DFT-LDA run on platinum disulfide (PtS₂) in P3̄m1, +1.6% strain applied along the [11̄00] axis finished: calculated band gap = 0.00 eV; vs expt.: unstrained PtS2 (P-3m1): band gap 0.95 eV
HSE06@PBE run on Li₇TaO₆ in R3 finished: calculated band gap = 6.49 eV
hybrid DFT (HSE06) run on Pb2HfTiO6 in P4/mmm finished: calculated band gap = 2.86 eV
MS2 run on Ta₃Ge₅ in P4/mmm finished: calculated band gap = 0.00 eV
SCAN run on HfPtS₂Se₂, isolated sheet, strained +1.6% along both in-plane axes finished: calculated band gap = 1.00 eV
DFT (PBEsol) run on Sr₃ZrRuO₇ in I4mm, under an applied pressure of 4 GPa finished: calculated band gap = 0.00 eV
DFT (r2SCAN) run on In₆Ga₂Te₇S in Amm2, under an applied pressure of 3 GPa finished: calculated band gap = 0.00 eV
DFT (r2SCAN) run on GaB₄N₅ in R3m, biaxially strained by +2% in the (101̄0) plane, cell otherwise fixed finished: calculated band gap = 2.65 eV
GLLB-SC run on lead metastannate (PbSnO₃) in P4mm finished: calculated band gap = 2.86 eV; vs expt.: PbSnO3 (Fd-3m): band gap 2.8 eV (powder, UV-vis diffuse reflectance)
PBE0@PBE run on Ba₂BeO₃ in Cmce finished: calculated band gap = 5.22 eV
GW (G0W0 from PBE) run on β-sodium disulfide in P6₃/mmc, +0.5% strain applied along the [0001] axis finished: calculated band gap = 2.85 eV
RPBE run on Mg2TiGeO6 in R3 finished: calculated band gap = 3.06 eV
SCAN run on zinc-blende InP in F-43m, -1% biaxial strain in the (001) plane finished: calculated band gap = 1.01 eV; vs expt.: unstrained InP (sphalerite, F-43m): band gap 1.35 eV (at Γ)
DFT (PBE) run on TiRuV₄W₂O₂₀ in Pm, +1.2% strain applied along the [001] axis (remark: doubtful: the gap is so narrow that the bands may be crossed or inverted) finished: calculated band gap = 0.06 eV
DFT (PBE) run on Ba₂VRuO₆ in P4/mmm finished: calculated band gap = 0.00 eV
DFT (PBE) run on wurtzite H₄NF finished: calculated band gap = 5.96 eV